Simulation summary

Compound  Space group  System  experimental value  Method  Remark  Result
AlWC2  P-6m2  -  -  PBE  -  density of states within about 0.2 eV of the Fermi level 0.242 states/eV per atom; mean Fermi velocity 7.779 10⁵ m/s
CdTe (cadmium telluride)  -  -  volume = 34.01 Å³/atom (diffraction)  SCAN  -  volume 34.5 Å³/atom
NaInO2 (sodium indate)  No. 166  +1% [0001] uniaxial strain  -  mBJ  -  electron effective mass 0.43 m_e
Lu  P63/mmc  -  volume = 29.69 Å³/atom (diffraction)  PET-OMAD-S (machine-learned potential)  -  volume 27.0 Å³/atom
hcp Rb  P63/mmc  -  Rb (phase not stated): band gap = 0 eV (a metal, no gap)  PBEsol  -  computed band gap 0.00 eV
epsilon-tantalum nitride  No. 189  -  -  PBEsol  -  resistivity times mean free path, ρλ (along c) 36.47 10⁻¹⁶ Ω m²
LiF (lithium fluoride)  -  at 6 gigapascals  LiF (Fm-3m) at ambient pressure: a = 4.027 Å, density = 2.6 g/cm³ (single crystal, 293 K)  PBEsol  -  lattice constant a 3.906 Å; density 2.892 g/cm³; mean distance to the nearest neighbour 1.953 Å; shortest distance from Li to its first shell of neighbours 1.953 Å; longest distance from Li to its first shell of neighbours 1.953 Å; change in volume -6.801 %
B2 CoGa  Pm-3m  -  -  PBEsol  -  elastic constant C44 123.9 GPa; Poisson's ratio (Hill average) 0.335; longitudinal speed of sound in a polycrystal 5.712 km/s; transverse speed of sound in a polycrystal 2.845 km/s; elastic Debye temperature 422.0 K
B1 calcium sulfide  -  -  band gap = 4.41 eV  r2SCAN  -  computed band gap 2.82 eV
rock-salt NaF  Fm-3m  -  shear modulus = 31.4 GPa (298 K, ultrasonic pulse superposition), Young's modulus = 77 GPa (polycrystal, 298 K), C11 = 97.1 GPa (villiaumite, single crystal, 298 K), C12 = 24.4 GPa (rock-salt), C44 = 28.1 GPa (295 K), Poisson's ratio = 0.24 (cubic, 293 K, polycrystal average from single-crystal data)  PBEsol  -  shear modulus (Hill average) 32.19 GPa; Young's modulus (Hill average) 79.48 GPa; elastic constant C11 105.7 GPa; elastic constant C12 22.06 GPa; elastic constant C44 26.99 GPa; Poisson's ratio (Hill average) 0.235
YGa2  No. 191  at 2 gigapascals  YGa2 (P6/mmm) at ambient pressure: volume = 21.05 Å³/atom (diffraction)  vdW-DF-C09  -  volume 19.9 Å³/atom
TiHfCN  P4/mmm  -  -  PBEsol  without LO-TO splitting  highest zone-center phonon 649 cm-1
rock-salt SnAs  Fm-3m  +2% uniaxial strain along [001]  unstrained SnAs (Fm-3m): resistivity = 50 μΩ cm (298 K), electron–phonon coupling constant = 0.66 (single crystal, by McMillan's formula, inverted McMillan equation from Tc and calorimetric Debye temperature)  PBEsol  -  resistivity from phonons at 300 K (in the basal plane) 7.972 μΩ cm; resistivity from phonons at 300 K (along c) 10.54 μΩ cm; electron-phonon coupling constant λ 0.532; electrons' mean free path at 300 K 11.04 nm
InGaN2  P3m1  -3% biaxial strain in the (0001) plane, other dimensions held  -  PBE  -  energy relative to the unstrained cell 27.46 meV/atom; mean in-plane stress, positive in tension -11.13 GPa
TiTaCN  P3m1  -  -  PBEsol  -  density 10.38 g/cm³; mean distance to the nearest neighbour 2.153 Å; lattice constant a 3.004 Å; lattice constant c 5.219 Å; mean distance from the Ti site to its 6 nearest neighbours 2.158 Å
ScAgS2  No. 156  -  -  SevenNet-0 (machine-learned potential)  -  formation energy -1.23 eV/atom